{"compound": "tetragonal NbMoRu6", "space_group": "P4/mmm, no. 123", "system": "+2% biaxial strain parallel to (001)", "method": "r2SCAN", "length of lattice vector a [Å]": 3.930, "c [Å]": 7.543, "ρ_calc [g/cm³]": 11.34, "nearest-neighbor distance averaged over all atoms [Å]": 2.708, "shortest center-to-vertex distance in the Ru coordination polyhedron [Å]": 2.692, "d_max from Ru to its first coordination shell [Å]": 2.779}
{"compound": "trigonal Ga3SbAs2", "space_group": "P3m1, no. 156", "method": "r2SCAN", "mean atomic volume [Å³ per atom]": 25}
{"compound": "tetragonal BaSrZr2O6", "space_group": "P4/mmm, no. 123", "system": "-3% biaxial strain parallel to (001)", "method": "rigid-ion Morse (force field)", "E_strain [meV per atom]": 40.44, "average in-plane stress (tensile positive) [GPa]": -16.06}
{"compound": "hexagonal ZrSiC2", "space_group": "P63mc, no. 186", "method": "r2SCAN+D3(BJ)", "calculated direct band gap [eV]": 1.159}
{"compound": "rhombohedral MgZn6Se7", "space_group": "R3m, no. 160", "system": "+1.6% biaxial strain parallel to (0001)", "method": "PBE+D3(BJ)", "average electron effective mass [m0]": 0.10}
{"compound": "NaCl", "method": "SevenNet-0 (machine-learned potential)", "arithmetic mean of the Voigt and Reuss shear moduli [GPa]": 13.86, "Young's modulus E in the Hill approximation [GPa]": 35.22, "elastic stiffness constant C11 [GPa]": 48.99, "elastic stiffness constant C12 [GPa]": 13.88, "elastic stiffness constant C44 [GPa]": 11.83, "ν_VRH": 0.271, "experiment": "shear modulus = 14.5 GPa (rock salt, 300 K, Hill average of measured single-crystal elastic constants, Brillouin scattering), Young's modulus = 40 GPa (rock salt), C11 = 49 GPa (NaCl structure, 298 K, adiabatic), C12 = 12.4 GPa (rock-salt, single crystal, 298 K), C44 = 12.9 GPa (single crystal, 298 K), Poisson's ratio = 0.26 (single crystal, 300 K, isotropic average of handbook single-crystal elastic constants)"}
{"compound": "Bi4O3Te3", "system": "sheet", "method": "PET-OMat-S+D3(BJ) (machine-learned potential)", "frequency of the lowest Γ-point optical mode (negative values denote imaginary frequencies) [cm⁻¹]": -66.85}
{"compound": "trigonal CuHgO2", "space_group": "P3m1, no. 156", "method": "r2SCAN", "calculated bandgap [eV]": 0.0}
{"compound": "Hf3VCN3", "space_group": "Amm2", "method": "MACE-MPA-0 (machine-learned potential)", "compression modulus [GPa]": 251}
{"compound": "rhodochrosite (MnCO3)", "method": "LDA", "remark": "not the ground state", "highest spin moment of any atom [μ_B]": 4.810, "experiment": "ordered moment = 5 μB (calcite, for Mn)"}
{"compound": "orthorhombic Ta2WGeSi4", "space_group": "Pmm2, no. 25", "method": "PBEsol", "remark": "doubtful: it includes the strain energy of another functional's geometry", "ΔE_f [eV atom⁻¹]": 0.0}
{"compound": "ScIn4GaN6", "space_group": "C2/m", "method": "PBE", "calculated direct band gap [eV]": 0.514}
{"compound": "monoclinic WRu3O8", "space_group": "P2/m, no. 10", "system": "+1.5% biaxial strain parallel to (001)", "method": "r2SCAN", "length of lattice vector a [Å]": 4.652, "unit cell dimension b [Å]": 3.100, "c [Å]": 9.003, "ρ_calc [g/cm³]": 7.865, "nearest-neighbor distance averaged over all atoms [Å]": 1.935, "shortest center-to-vertex distance in the O coordination polyhedron [Å]": 1.900}
{"compound": "orthorhombic TiSi2O6", "space_group": "C222, no. 21", "system": "+1% biaxial strain parallel to (001)", "method": "PET-OMat-S+D3(BJ) (machine-learned potential)", "E_strain [meV per atom]": 0.998, "average in-plane stress (tensile positive) [GPa]": 1.024}
{"compound": "hexagonal MoN", "space_group": "P63/mmc, no. 194", "system": "-1% biaxial strain parallel to (0001)", "method": "PBEsol", "strain perpendicular to the (0001) plane [%]": 0.521}
{"compound": "HfRuP", "space_group": "P-62m", "method": "PET-MAD-S 1.6 (machine-learned potential)", "mean atomic volume [Å³ per atom]": 15}